Measurements on unstrained HfSiO4 (amorphous) find a band gap of 6.0 eV. When monoclinic hafnium silicate [P21/m, No. 11] (using the HfTiO4 cell parameters) is calculated with PBE, the calculated band gap is 3.59 eV.
We ran HSE06@PBE on hexagonal MoSe8W3 [P-6m2, No. 187] (under uniaxial strain of +1% in the [11-20] direction) and found that its calculated band gap is 1.33 eV.
When cubic Ba2HfO6Zr [Fm-3m, No. 225] is calculated with PBEsol, the calculated band gap is 3.37 eV.
Experiment gives MoS4W (alloy, P63/mmc) a band gap of 1.4 eV (photoluminescence at ambient conditions). We ran GLLB-SC on hexagonal MoS4W [P-6m2, No. 187] and found that its calculated band gap is 1.26 eV.
We ran LDA on monoclinic Si5Sn [C2/m, No. 12] (biaxial ε∥ = -1.5%, (100) plane) and found that its calculated band gap is 0.00 eV.
When cubic CPr3Zn [Pm-3m, No. 221] is calculated with PBE+D4+U, the calculated band gap is 0.00 eV.
We ran SCAN on monoclinic CSi11 [Pm, No. 6] (under biaxial strain of +1% in the (001) plane, other dimensions fixed) and found that its calculated band gap is 0.00 eV.
We ran PBEsol on monoclinic C3N4Zr7 [C2/m, No. 12] (biaxial ε∥ = +1.6%, (001) plane) and found that its calculated band gap is 0.00 eV.